ThPdSn in P63mc, hexagonal / r2SCAN / volume: 24 Å³/atom
NiTcO3 in R-3, rhombohedral / r2SCAN / volume: 10 Å³/atom
K2CaVCl6 in P21/c, monoclinic / PBE / volume: 27 Å³/atom
yttrium trifluoride in P63/mmc, hexagonal / HSE06 / volume: 12 Å³/atom; vs experiment: YF3 (Pnma): volume = 11.96 Å³/atom (diffraction)
NaLiSn2S5 in C2221, orthorhombic / r2SCAN / volume: 26 Å³/atom
rhodium orthovanadate in Pmmn, orthorhombic / r2SCAN / volume: 10 Å³/atom
La2NiRuO6 in P21/c, monoclinic / r2SCAN / volume: 12 Å³/atom; vs experiment: volume = 12.25 Å³/atom (diffraction)
zinc blende ZnS in F-43m, cubic / r²SCANh / volume: 20 Å³/atom; vs experiment: volume = 19.78 Å³/atom (diffraction)
Be3Al2C3 in P63/mmc / PBE / volume: 9 Å³/atom
CsTaSe5 in P21, monoclinic / r²SCAN+rVV10 / volume: 32 Å³/atom
nickel(II) niobate in P42/mnm, tetragonal / r2SCAN / volume: 11 Å³/atom; vs experiment: NiNb2O6 (Pbcn): volume = 11.09 Å³/atom (diffraction)
LuMgRuBi in F-43m, cubic / r2SCAN / volume: 20 Å³/atom
Rb2KInF6 in Cc, monoclinic / r2SCAN / volume: 21 Å³/atom; vs experiment: Rb2KInF6 (Fm-3m): volume = 18.78 Å³/atom (298 K, diffraction)
NaLi2Si in F-43m, cubic / PBE / volume: 19 Å³/atom
Co2FeSi in Fm-3m, cubic / r2SCAN / volume: 11 Å³/atom
HfIr2B2 in Cc / r2SCAN / volume: 12 Å³/atom
LaCrSe3 in Pnma, orthorhombic / PBE / volume: 23 Å³/atom
MnPd(CN)2 in R-3m, rhombohedral / r2SCAN / volume: 12 Å³/atom
Tb4Ni5Ga3 in Pm / PBE / volume: 18 Å³/atom
CeFe4Al8 in I4/mmm, tetragonal / r2SCAN / volume: 15 Å³/atom
CdV2O5Cl2 in P21/m, monoclinic / r²SCAN+rVV10 / volume: 16 Å³/atom
bismuth orthotantalate in C2/c, monoclinic / r2SCAN / volume: 13 Å³/atom; vs experiment: BiTaO4 (Pnna): volume = 13.72 Å³/atom (diffraction)
RbVMoCl6 in P3m1, trigonal / PBE / volume: 30 Å³/atom
Na3BiO4 in P2/c, monoclinic / r2SCAN / volume: 13 Å³/atom; vs experiment: volume = 13.08 Å³/atom (diffraction)
KLiZn2P2 in P-3m1 / PBE / volume: 20 Å³/atom
Na3TiCl6 in P21/c / r²SCAN+U+rVV10 / volume: 22 Å³/atom
LaICl2 in Cmcm, orthorhombic / r2SCAN / volume: 30 Å³/atom
Cr2SbO6 in P-31c / r2SCAN / volume: 10 Å³/atom
CaCoC in P42/mmc, tetragonal, spin-restricted / r2SCAN / volume: 16 Å³/atom
BaZrN2 in R-3m, rhombohedral, spin-restricted / r2SCAN / volume: 16 Å³/atom
nickel digermanide in Fm-3m, cubic / r2SCAN / volume: 15 Å³/atom
KPt2Zn2B in P4/mmm, tetragonal, spin-restricted / r2SCAN / volume: 18 Å³/atom